Calculated properties

Task: estimate the r²SCAN result for LiCaAl [Pnma].
Answer: flat-surface solar absorptance 42 %, −ε′/ε″ (350 nm) 0.92, reflectance R at λ = 350 nm 60 %, luminous transmittance in daylight (10 nm film) 17 %, polarization-dependent reflectance difference (350 nm) 14 points and ratio of the second-largest to the largest principal plasma energy 0.94

Q: What does r2SCAN's bands with HSE06's correction to the gap (without spin-orbit coupling) give for NiHfS2 (nickel hafnium sulfide) [No. 186] (temperature: 600, doping: 21)?
A: The calculated band gap of the band structure used (negative for band overlap) is 0.73 eV.

Experimentally, CaSnO3 (Pnma) has a band gap of 4.4 eV (powder, diffuse reflectance).
Task: estimate the HSE result for CaSnO3 (calcium tin oxide) [No. 74].
Answer: calculated minimum direct energy gap 4.08 eV and bandgap calculated with spin–orbit coupling (SOC) 3.97 eV

Q: What does GGA-PBEsol give for PdRhO2 delafossite?
A: The resistivity of a square wire of width 8 nm at 300 K is 13.9 micro-ohm cm.

Q: What does r2SCAN+rVV10 give for AgHoTe2 (silver holmium telluride) [No. 113]?
A: The cell volume per atom is 28.9 Å3/atom.

Q: What does r²SCAN give for Dy3Hg3Sn2 [Cmcm]?
A: The enthalpy of formation is -0.63 eV/atom.

Task: estimate the r²SCAN result for Ra2CuHg intermetallic [No. 160].
Answer: crystallographic density D_x 6.86 g/cm³, decomposition energy ΔE_d (compound minus competing phases) 69 meV atom⁻¹, energy of cohesion 2.02 eV/atom and total density of states (TDOS) at E_F 0.77 per eV per atom

Task: estimate the r²SCAN result for K3Lu(BO3)2 [No. 62].
Answer: percentage of the positive CTE contribution offset by negative-Grüneisen modes at 300 K (r2SCAN) 0.0 % and lowest axial thermal expansivity at 300 K from DFT with the r2SCAN functional -2.6 ppm/°C

Task: estimate the r2SCAN+rVV10 result for zincospiroffite (Zn2Te3O8).
Answer: net magnetic moment μ 0.00 Bohr magnetons per atom

Task: estimate the a calculation of effective masses (r2SCAN on HSE06's structure, without spin-orbit coupling) result for NaSrP (sodium strontium phosphide) [No. 189].
Answer: mean hole effective mass m_h* 0.53 m_e, conduction-band density of states effective mass 0.41 m_e, minimum directional electron effective mass 0.16 m_e, effective electron mass m_n* in the direction of largest mass 0.80 m_e, splitting between the lowest and next conduction bands at the conduction band minimum 0.17 eV and DOS effective mass m_d* for holes 0.76 m_e

Task: estimate the r2SCAN, of the electrons alone, at long wavelengths result for ErSc3O6 (erbium scandium oxide) [No. 146].
Answer: index of refraction 2.064 and refractive index anisotropy (Δn) 0.067

Task: estimate the linear response in PBEsol result for D019 LaAl3.
Answer: λ_e-ph 0.27

Q: What does r²SCAN give for Mg3CuAl3Si2 [P-62m]?
A: The calculated E_g is 0.00 eV.

Task: estimate the an independent-particle absorption spectrum (r2SCAN, shifted to HSE06's gap) result for TaOI2 [No. 12].
Answer: IPA optical dielectric constant 6.49, static birefringence Δn (IPA) 0.376, n(0) (IPA) 2.55 and calculated optical absorption edge minus bandgap 0.53 eV

In experiments on RbPb2Br5 (I4/mcm), the optical gap is 3.51 eV (tetragonal layered, powder, optical absorption spectroscopy).
Q: What does DD-r2SCANH with spin-orbit coupling give for RbPb2Br5 (rubidium lead bromide) [No. 140]?
A: The calculated E_g is 3.97 eV.

Task: estimate the r2SCAN+rVV10 result for WReTe2 (tungsten rhenium telluride) [No. 6].
Answer: majority-minus-minority spin polarisation of the current 0.0 %, rms Fermi velocity 4.06 10⁵ m/s, lowest plasma frequency ω_p along any direction 0.16 eV, ρ × λ 71.5 10⁻¹⁶ Ω m², ρ_0λ along the optimal transport axis 24.3 10⁻¹⁶ Ω m² and highest plasma frequency ω_p in any direction 2.99 eV

Task: estimate the derived from strained cells' stresses (r2SCAN+rVV10) result for AgScSe2 (silver scandium selenide) [No. 166] (temperature: 600, bands: hse06, carriers: electrons, doping: 19).
Answer: longitudinal sound velocity 4.1 km s⁻¹

Task: estimate the phonons alone in r2SCAN, at 300 K result for L21 Ni2TaAl.
Answer: electronic mean free path ℓ at T = 300 K calculated with r²SCAN 2.2 nm

Task: estimate the r2SCAN, from the optical spectrum result for MgRh6P4 (magnesium rhodium phosphide) [No. 187].
Answer: Drude plasma frequency 2.69 eV

Q: What does GGA-PBE give for MgPtSi (magnesium platinum silicide) [No. 62] (wavelength: 633, thickness: 10)?
A: The lowest plasma energy ħω_p over all polarisations is 4.43 eV, the reflectance R at λ = 633 nm is 64 %, the −ε′/ε″ (633 nm) is 0.59, the lightness in CIE L*a*b* colour space is 79, the a* is 5 and the b* is 4.

Q: What does r²SCAN give for antiperovskite Fe3CuN?
A: The enthalpy of formation is 0.00 eV/atom.

Q: What does r2SCAN+rVV10 give for CdN2 (cadmium nitride) [No. 58] (ISPIN = 1)?
A: The enthalpy of formation is 0.41 eV/atom.

Q: What does GW (G₀W₀@r2SCAN) give for GaTeBr [P3m1] (start: r²SCAN)?
A: The calculated E_g is 3.10 eV.

Task: estimate the r2SCAN+rVV10 result for Cs2HfS3 [Cmcm].
Answer: net magnetic moment μ 0.00 Bohr magnetons per atom